crystal & space group & functional & result & experimental value \\
\hline
monoclinic TlFe$_{2}$S$_{3}$ & P2$_{1}$/m & HSE & electronic permittivity 6.95; refractive index 2.64; birefringence 0.534; reflectance below the gap 0.203; electronic polarisability 22.0 Å³ per formula unit & - \\
triclinic Ho$_{2}$Zn(SO$_{4}$)$_{2}$(TeO$_{3}$)$_{2}$ & P-1 & r²SCAN & electronic permittivity 3.31; ionic permittivity 5.92; refractive index 1.82; birefringence 0.104; reflectance below the gap 0.084; electronic polarisability 29.3 Å³ per formula unit & - \\
hexagonal Na$_{3}$Ca$_{3}$AlSb$_{4}$ & P6$_{3}$mc & r2SCAN and r2SCAN+rVV10 & electronic permittivity 7.92; ionic permittivity 6.50; refractive index 2.81; birefringence 0.153; reflectance below the gap 0.226; electronic polarisability 54.4 Å³ per formula unit & - \\
rhombohedral Gd$_{3}$InO$_{6}$ & R-3 & GGA-PBEsol & electronic permittivity 4.47; ionic permittivity 9.05; refractive index 2.11; birefringence 0.039; reflectance below the gap 0.128; electronic polarisability 19.0 Å³ per formula unit & - \\
trigonal AgCuMgF6 & P-31c & r2SCAN and HSE06 & electronic permittivity 5.80; ionic permittivity 4.86; refractive index 2.41; birefringence 0.230; reflectance below the gap 0.171; electronic polarisability 16.8 Å³ per formula unit & - \\
tetragonal lithium hexafluoroplatinate(IV) & P4$_{2}$/mnm & r²SCAN & electronic permittivity 2.57; ionic permittivity 3.08; refractive index 1.60; birefringence 0.058; reflectance below the gap 0.054; electronic polarisability 7.99 Å³ per formula unit & refractive index = 1.566 (single crystal, least principal value) \\
GaZrMoO6 & P42nm & r2SCAN+U and HSE06 & electronic permittivity 5.19; ionic permittivity 110; refractive index 2.28; birefringence 0.108; reflectance below the gap 0.152; electronic polarisability 14.2 Å³ per formula unit & - \\
triclinic Ge$_{4}$Se$_{3}$S & P-1 & r2SCAN and r2SCAN+rVV10 & electronic permittivity 12.3; ionic permittivity 6.77; refractive index 3.50; birefringence 0.168; reflectance below the gap 0.309; electronic polarisability 34.7 Å³ per formula unit & - \\
trigonal BaSnTeO$_{6}$ & P312 & HSE & electronic permittivity 3.12; refractive index 1.77; birefringence 0.125; reflectance below the gap 0.077; electronic polarisability 14.2 Å³ per formula unit & - \\
monoclinic CuNiO$_{2}$ & C2/m & r2SCAN+U and HSE06 & electronic permittivity 5.46; ionic permittivity 4.73; refractive index 2.34; birefringence 0.351; reflectance below the gap 0.160; electronic polarisability 5.49 Å³ per formula unit & - \\
orthorhombic La$_{2}$MgZnSe$_{5}$ & Cmc2$_{1}$ & HSE & electronic permittivity 7.36; refractive index 2.71; birefringence 0.003; reflectance below the gap 0.213; electronic polarisability 35.7 Å³ per formula unit & - \\
monoclinic CuMnGaS$_{3}$ & Cm & r2SCAN and HSE06 & electronic permittivity 5.94; ionic permittivity 2.52; refractive index 2.44; birefringence 0.038; reflectance below the gap 0.175; electronic polarisability 17.4 Å³ per formula unit & - \\
rhombohedral strontium dithionate & R3 & r2SCAN and r2SCAN+rVV10 & electronic permittivity 2.17; ionic permittivity 1.51; refractive index 1.47; birefringence 0.015; reflectance below the gap 0.037; electronic polarisability 11.0 Å³ per formula unit & - \\
2H-molybdenum diselenide & P6$_{3}$/mmc & r2SCAN and r2SCAN+rVV10 & electronic permittivity 12.9; ionic permittivity 0.30; refractive index 3.59; birefringence 1.395; reflectance below the gap 0.319; electronic polarisability 11.8 Å³ per formula unit & electronic permittivity = 17.1 (2H, in the basal plane, infrared reflectivity), refractive index = 4.8 (2H, at 630 nm, Kramers-Kronig reflectivity), size of the birefringence = 1.44 (layered, uniaxial, at 1550 nm, optically negative, spectroscopic ellipsometry) \\
rhombohedral AuCrS2 & R-3m & HSE & electronic permittivity 8.17; refractive index 2.86; birefringence 0.190; reflectance below the gap 0.232; electronic polarisability 13.0 Å³ per formula unit & - \\
monoclinic strontium orthotitanate & P2$_{1}$/c & r²SCAN & electronic permittivity 3.46; ionic permittivity 8.59; refractive index 1.86; birefringence 0.052; reflectance below the gap 0.090; electronic polarisability 11.7 Å³ per formula unit & Sr2TiO4 (I4/mmm): electronic permittivity = 4.5 (powder, infrared reflectivity fit) \\
tetragonal Be$_{2}$SnGeAs$_{4}$ & I-4 & r²SCAN & electronic permittivity 11.4; ionic permittivity 1.48; refractive index 3.37; birefringence 0.065; reflectance below the gap 0.294; electronic polarisability 31.1 Å³ per formula unit & - \\
monoclinic BaSrCa$_{2}$Te$_{4}$ & P2/m & r2SCAN and r2SCAN+rVV10 & electronic permittivity 5.70; ionic permittivity 5.46; refractive index 2.39; birefringence 0.011; reflectance below the gap 0.168; electronic polarisability 41.9 Å³ per formula unit & - \\
tetragonal HoBi$_{2}$O$_{4}$Br & P4/mmm & HSE & electronic permittivity 5.13; refractive index 2.26; birefringence 0.154; reflectance below the gap 0.150; electronic polarisability 19.1 Å³ per formula unit & - \\
monoclinic YHfF$_{7}$ & P2$_{1}$ & HSE & electronic permittivity 2.12; refractive index 1.46; birefringence 0.010; reflectance below the gap 0.034; electronic polarisability 8.95 Å³ per formula unit & - \\
hexagonal Ba$_{2}$CuZn$_{2}$P$_{3}$ & P6$_{3}$/mmc & r²SCAN & electronic permittivity 10.9; ionic permittivity 9.04; refractive index 3.30; birefringence 0.270; reflectance below the gap 0.286; electronic polarisability 33.1 Å³ per formula unit & - \\
Bi12SnO20 & I23 & HSE & electronic permittivity 5.42; refractive index 2.33; birefringence 0.000; reflectance below the gap 0.159; electronic polarisability 76.8 Å³ per formula unit & - \\
Bi2GeO5 & Cmc21 & HSE & electronic permittivity 4.60; refractive index 2.15; birefringence 0.086; reflectance below the gap 0.133; electronic polarisability 15.3 Å³ per formula unit & - \\
Ba2RuH6 & Fm-3m & r²SCAN & electronic permittivity 4.15; ionic permittivity 6.53; refractive index 2.04; birefringence 0.000; reflectance below the gap 0.117; electronic polarisability 15.8 Å³ per formula unit & - \\
rhombohedral AgTaWO$_{6}$ & R3 & HSE & electronic permittivity 5.15; refractive index 2.27; birefringence 0.086; reflectance below the gap 0.151; electronic polarisability 16.1 Å³ per formula unit & - \\
monoclinic SrMoF$_{7}$ & P2$_{1}$ & r2SCAN+U and HSE06 & electronic permittivity 2.50; ionic permittivity 6.72; refractive index 1.58; birefringence 0.038; reflectance below the gap 0.051; electronic polarisability 9.26 Å³ per formula unit & - \\
monoclinic GaAl$_{2}$N$_{3}$ & Cm & r²SCAN & electronic permittivity 4.56; ionic permittivity 4.12; refractive index 2.14; birefringence 0.039; reflectance below the gap 0.131; electronic polarisability 8.35 Å³ per formula unit & GaAl2N3 (alloy, P63mc): refractive index = 2.211 (film, along c, prism coupling at 632.8 nm) \\
Y4Te3S4 & C2/m & r2SCAN and r2SCAN+rVV10 & electronic permittivity 7.61; refractive index 2.76; birefringence 0.376; reflectance below the gap 0.219; electronic polarisability 49.7 Å³ per formula unit; highest polar longitudinal frequency 328 cm-1 & - \\
rhombohedral TlHoTe$_{2}$ & R-3m & r2SCAN and r2SCAN+rVV10 & electronic permittivity 9.00; ionic permittivity 11.4; refractive index 3.00; birefringence 0.097; reflectance below the gap 0.250; electronic polarisability 23.4 Å³ per formula unit & - \\
hexagonal sodium antimonide & P6$_{3}$/mmc & HSE & electronic permittivity 7.31; refractive index 2.70; birefringence 0.045; reflectance below the gap 0.212; electronic polarisability 18.6 Å³ per formula unit & - \\
monoclinic MgCdO$_{2}$ & Cm & r²SCAN & electronic permittivity 3.92; ionic permittivity 3.86; refractive index 1.98; birefringence 0.011; reflectance below the gap 0.108; electronic polarisability 6.53 Å³ per formula unit & - \\
monoclinic GaC$_{4}$N$_{2}$H$_{4}$Cl$_{3}$ & C2/c & r2SCAN and r2SCAN+rVV10 & electronic permittivity 2.91; ionic permittivity 1.69; refractive index 1.71; birefringence 0.123; reflectance below the gap 0.068; electronic polarisability 18.1 Å³ per formula unit & - \\